ThGeSe (I4/mmm) was studied in r²SCAN, where its crystal density equals 8.76 g/cm3, its energy relative to competing phases equals -104 meV/atom and its D(EF) equals 0.168 per eV per atom. Measurements on ThGeSe (P4/nmm) find a density of 8.91 g/cm³ (from X-ray cell).

Within r²SCAN, LuScAs2 (R-3m) is found to have a bulk modulus K of 89 GPa.

BaSeO3 (P21/m) was studied in HSE, where its theoretical bandgap equals 5.28 eV.

Within GGA-PBE, YRu3B2 (P6/mmm) is found to have a bulk modulus K of 224 GPa.

Co2MnSe4 (Fd-3m) was studied in r²SCAN, where its crystal density equals 6.15 g/cm3 and its cohesive energy per atom equals 3.74 eV per atom.

Li10Pb2O7 (C2/m) was studied in r²SCAN, where its volume per atom equals 11.1 Å³ per atom.

Within r²SCAN, CrReB (Ima2) is found to have a total magnetic moment per atom of 0.00 μB per atom.

Within r²SCAN, LuZnSn2 (P4/nmm) is found to have a crystal density of 8.92 g/cm3, an energy relative to competing phases of 33 meV/atom, a cohesive energy per atom of 3.46 eV per atom and a D(EF) of 0.40 per eV per atom.

Within r²SCAN+rVV10, 3R-WSe2 (R3m) is found to have a ΔEf of -0.61 eV per atom. Measurements on WSe2 (P63/mmc) find a formation enthalpy of -185.5 kJ/mol (powder, 298.15 K, fluorine combustion calorimetry).

Within r²SCAN+U, Cs4Mn3V4O15 (R3) is found to have a maximum atomic magnetic moment μ_max of 4.22 μ_B, a saturation magnetic polarisation Js of 0.00 T and an energy change from FM to the most stable non-FM ordering of -2 meV per magnetic atom.

Within r²SCAN, YFe4Ge2 (P42/mnm) is found to have a crystal density of 7.14 g/cm3, an energy relative to competing phases of 65 meV/atom, a cohesive energy per atom of 4.64 eV per atom and a D(EF) of 0.51 per eV per atom.

scheelite-type BaMoO4 was studied in GGA-PBE, where its theoretical minimum direct band gap equals 4.03 eV. In experiments on BaMoO4 (I41/a), the band gap is 4.43 eV (Urbach fit of absorption edge).

Within r²SCAN, Gd2OsO7 (P-1) is found to have a maximum atomic magnetic moment μ_max of 6.82 μ_B, a saturation magnetic polarisation Js of 0.00 T and an energy change from FM to the most stable non-FM ordering of -2 meV per magnetic atom.

KCu3O2 (P-3m1) was studied in HSE, where its theoretical minimum direct band gap equals 2.80 eV.

Ag2O3 (Fdd2) (no spin) was studied in GGA-PBE, where its ΔEf equals 0.03 eV per atom. In experiments on Ag2O3 (Fdd2), the formation enthalpy is 33.9 kJ/mol (298 K).

Within GGA-PBEsol, NaRu2As2 (Pnma) is found to have a total magnetic moment per atom of 0.00 μB per atom.

Within r²SCAN+rVV10, Sn2(BF4)F3 (Ima2) is found to have a volume per atom of 15.3 Å³ per atom. When Sn2(BF4)F3 (P21/c) is measured, the volume is 16.80 Å³/atom (diffraction).

Within r²SCAN, Fe2SbO6 (P42nm) is found to have a ΔEf of -1.51 eV per atom.

K2Ba2OTe2 (I4/mmm) was studied in r²SCAN, where its crystal density equals 4.34 g/cm3, its energy relative to competing phases equals 87 meV/atom and its cohesive energy per atom equals 3.74 eV per atom.

La2NCl3 (Ibam) was studied in r²SCAN+rVV10, where its crystal density equals 4.56 g/cm3 and its cohesive energy per atom equals 5.48 eV per atom.

Within QSGW with the vertex, CaSb2O4 (I4/mmm) is found to have a vertex-corrected QSGW band gap of 2.58 eV and a vertex-corrected QSGW direct band gap of 2.94 eV.

KCu4As2 (R-3m) was studied in r²SCAN+rVV10, where its total magnetic moment per atom equals 0.00 μB per atom.

CsYZnSe3 (Cmcm) was studied in HSE, where its theoretical minimum direct band gap equals 3.12 eV. In experiments on CsYZnSe3 (Cmcm), the band gap is 2.41 eV ((010) face, optical).

Within HSE, Rb3AlP2 (Ibam) is found to have a theoretical bandgap of 1.20 eV.

tetragonal Mo2N (spin-paired calculation) was studied in GGA-PBE, where its volume per atom equals 12.1 Å³ per atom. In the lab, Mo2N (I41/amd) shows a volume of 11.76 Å³/atom (diffraction).

Within r²SCAN+U, HgMnF6 (R-3) is found to have a crystal density of 5.78 g/cm3 and an energy relative to competing phases of -85 meV/atom.

NiNbO4 (C2/m) was studied in r²SCAN+U, where its volume per atom equals 12.2 Å³ per atom.

K2Tl2Al3F13 (P21/m) (temperature: 300) was studied in Boltzmann equation in PET-MAD, on a structure that the potential relaxed and DFT didn't, where its relative coherence contribution to the lattice thermal conductivity at 300 K (BTE, machine-learned potential) equals 49 %, its four-phonon scattering fraction for heat-carrying phonons at 300 K (BTE, MLIP) equals 12 % and its mean free path above which phonons carry half of the heat at 300 K (Boltzmann transport, machine-learned potential) equals 1.5 nm.

Within r²SCAN, NaHSe (Cc) is found to have a crystal density of 2.29 g/cm3 and a cohesive energy per atom of 2.68 eV per atom.

InN3 (R-3m) was studied in HSE06, on r²SCAN's cells, where its pressure derivative of the HSE06 energy gap equals -126.0 meV per GPa and its V(dE_g/dV) from HSE06 equals 1.98 eV.

Within r²SCAN, Mn2Cu2AsP (C222) is found to have a ΔEf of -0.29 eV per atom.

Within HSE, InBO2 (R3) is found to have a theoretical bandgap of 0.61 eV.